DFT results

Within PBEsol, TbSc4 (space group #69) is found to have a formation energy of 0.03 eV/atom.

Within r2SCAN, RbAuSe2O8 (space group P-1) is found to have a volume of 16.2 Å³/atom. In the lab, RbAuSe2O8 (C2/m) shows a volume of 15.55 Å³/atom (diffraction).

BaIn2O2 (space group I41/amd) was studied in MACE-MPA-0 (machine-learned potential), where its volume equals 22.8 Å³/atom.

K2LiAlH6 (space group Fm-3m) was studied in PBEsol, where its static dielectric constant equals 9.0.

Within MACE-MPA-0 (machine-learned potential), TcAgF6 (space group #148) is found to have a lowest optical phonon at the zone centre (negative if imaginary) of 50.84 cm⁻¹.

KH (space group #221) (fixed RbH cell) was studied in HSE06, where its calculated band gap equals 2.93 eV.

fluorite-type LaH2 (space group Fm-3m) was studied in PBEsol, where its density of states within about 0.2 eV of the Fermi level equals 0.319 states/eV per atom, its mean Fermi velocity equals 5.062 10⁵ m/s, its Drude plasma energy (mean over directions) equals 3.938 eV and its resistivity times mean free path, ρλ (mean over directions) equals 16.77 10⁻¹⁶ Ω m². Experimentally, LaH2 (Fm-3m) has a plasma energy of 3.88 eV (film, ellipsometry).

AgCuHgSnTe4 (space group #82) (under 8 GPa) was studied in PBEsol (remark: without LO-TO splitting), where its highest zone-center phonon frequency equals 232 cm-1.